Simulation summary

PBEsol gives Ti4InN3 (space group P63/mmc) a calculated gap between filled and empty levels of 0.000 eV.

MACE-MPA-0+D3(BJ) (machine-learned potential) gives CdGa2GeN4 (space group I-42m, No. 121) a shear modulus (Hill average) of 81.29 GPa, a Young's modulus (Hill average) of 209.8 GPa, an elastic constant C11 of 232.4 GPa, an elastic constant C12 of 138.4 GPa, an elastic constant C13 of 136.9 GPa and an elastic constant C33 of 215.4 GPa.

rSCAN predicts that Cu4Ge2Hf3 (space group P-62m, No. 189) has a density of states within about 0.4 eV of the Fermi level of 0.311 states/eV per atom.

PET-OMat-S (machine-learned potential) gives Ag substituting for Sn in fluorite-type PtSn2 (space group Fm-3m) (1 in 16) a substitution energy of 0.1 eV.

SG4 gives Ni3Ag3Au2In16 (space group I222) a density of states within about 0.4 eV of the Fermi level of 0.424 states/eV per atom.

LDA predicts that a 2D slab of SnTe4Zr (space group P2/m, No. 10) (1L) has a cleavage energy of 0.3 J/m².

Experiment gives V0.9375Co0.0625 (alloy, Im-3m) a shear modulus of 52.5 GPa (ultrasonic pulse-echo). MACE-MPA-0 (machine-learned potential) predicts that CoV15 (space group Cmmm, No. 65) has a shear modulus (Hill average) of 41.57 GPa, a Young's modulus (Hill average) of 116.3 GPa and a Poisson's ratio (Hill average) of 0.399.

HISS gives the (110) face of ordered Ta0.5Nb0.5W (space group Fm-3m, No. 225) (6.8 Å thick) a calculated band gap of 0.0 eV.

PET-MAD-S 1.6 (machine-learned potential) predicts that Pd8Ta (space group I4/mmm, No. 139) has a lowest optical phonon at the zone centre (negative if imaginary) of 107.4 cm⁻¹.

r2SCAN predicts that lutetium replacing zirconium (Lu_Zr) in cubic F6MgZr (on 1 of 4 sublattice sites) has a lattice constant a of 8.018 Å, a mean distance from the doped site to its 6 nearest neighbours of 2.081 Å and a change in volume per atom of 1.425 %.

PET-OMat-S (machine-learned potential) predicts that Au substituting for Pt (next to 5 Al and 7 Pt) in Pt5Al3 (space group Pbam) (1 in 20) has a substitution energy of 0.9 eV.

MACE-MPA-0 (machine-learned potential) gives Ag2KRbTe2 (space group P-3m1, No. 164) a volume of 35 Å³ per atom.